[DFT (PBEsol)] MgHg3Se2Te2 [Cmm2]: cell volume per atom = 31 A^3/atom
[PET-OMat-S (machine-learned potential)] Ti5MnRh4 [P4/mmm]: cell volume per atom = 15 A^3/atom
[rev-vdW-DF2] Mo2ZrSe5Te [P3m1]: cell volume per atom = 22 A^3/atom
[DFT (PBEsol)] RhSn2 [Cmce], +2% (010) biaxial strain: cell volume per atom = 21 A^3/atom; vs measured: unstrained RhSn2 (I4/mcm): volume = 19.25 Å³/atom (diffraction)
[r²SCAN+rVV10] Fe3PbTe2 [P63/mmc]: cell volume per atom = 23 A^3/atom
[r2SCAN meta-GGA] Ag2CdSnSTe3 [Cm], Cm order with 67% unlike pairs: cell volume per atom = 31 A^3/atom
[MACE-MPA-0 (machine-learned potential)] orthorhombic Cr3C2, external pressure of 3 GPa: cell volume per atom = 8 A^3/atom; vs measured: Cr3C2 (Pnma) at ambient pressure: volume = 8.98 Å³/atom (diffraction)
[HSE06 hybrid DFT] CN [Pnnm], external pressure of 8 GPa: cell volume per atom = 6 A^3/atom
[r2SCAN meta-GGA] SrRuN3 [Cmcm]: cell volume per atom = 15 A^3/atom
[MACE-MPA-0 (machine-learned potential)] LaZrNO2 [I212121]: cell volume per atom = 14 A^3/atom
[HSE06 hybrid DFT] Ca2ScAgS4 [P2/m], +1.2% uniaxial strain along [100]: cell volume per atom = 21 A^3/atom
[PET-OMat-S (machine-learned potential)] La8Sb3As2S3 [C2/m], -0.5% uniaxial strain along [001]: cell volume per atom = 30 A^3/atom
[MACE-MPA-0 (machine-learned potential)] In4AlP3Sb2 [I-4m2]: cell volume per atom = 29 A^3/atom
[DFT (PBEsol)] Ti6Ga2O [Fm-3m]: cell volume per atom = 14 A^3/atom
[BLYP] MoCo3Si4 [R3]: cell volume per atom = 13 A^3/atom
[r2SCAN meta-GGA] TiW2CrN4 [P3m1], -3.6% biaxial strain in the (0001) plane: cell volume per atom = 9 A^3/atom
[PET-MAD-S 1.6 (machine-learned potential)] RuNiCu [Imm2], external pressure of 5 GPa: cell volume per atom = 12 A^3/atom
[mBEEF] NaAcFeH6 [P3m1]: cell volume per atom = 10 A^3/atom
[mBEEF] Zr2O [P-3m1]: cell volume per atom = 16 A^3/atom
[DFT (PBEsol)] In2AlN2Sb [P3m1]: cell volume per atom = 19 A^3/atom
[r²SCAN+D3(BJ)] Zr2GePTe2 [P-4m2] (remark: doubtful: two programs disagree under rev-vdW-DF2): cell volume per atom = 23 A^3/atom
[PET-OMat-S (machine-learned potential)] Cu2AuGaSe4 [I-42m], +2% (100) biaxial strain: cell volume per atom = 23 A^3/atom
[mBEEF] HfTi5Ge4 [P4/m]: cell volume per atom = 16 A^3/atom
[DFT (PBEsol)] Nb2BiN6 [C2/m]: cell volume per atom = 14 A^3/atom
[r²SCAN+rVV10] gamma-TiAl [P4/mmm]: cell volume per atom = 16 A^3/atom
[PET-OMat-S (machine-learned potential)] ZrTi3Si3Ge [Pm]: cell volume per atom = 16 A^3/atom
[DFT (PBEsol)] WRu3 [Imm2], -1.5% uniaxial strain along [001]: cell volume per atom = 14 A^3/atom
[DFT (PBEsol)] Cr2Co3Sn2 [R3m], +2% biaxial strain in the (0001) plane: cell volume per atom = 14 A^3/atom
[PET-OMat-S (machine-learned potential)] In6GaAlN8 [P3m1]: cell volume per atom = 15 A^3/atom
[PET-MAD-S 1.6 (machine-learned potential)] KGeP [P63mc]: cell volume per atom = 25 A^3/atom
[PET-MAD-S 1.6 (machine-learned potential)] Cs2TaOBr5 [I4mm], external pressure of 6 GPa: cell volume per atom = 27 A^3/atom
[DFT (PBEsol)] MoIr [Pnma], uniaxial strain ε = -3% along [001]: cell volume per atom = 14 A^3/atom; vs measured: unstrained MoIr (Pmma): volume = 14.64 Å³/atom (diffraction)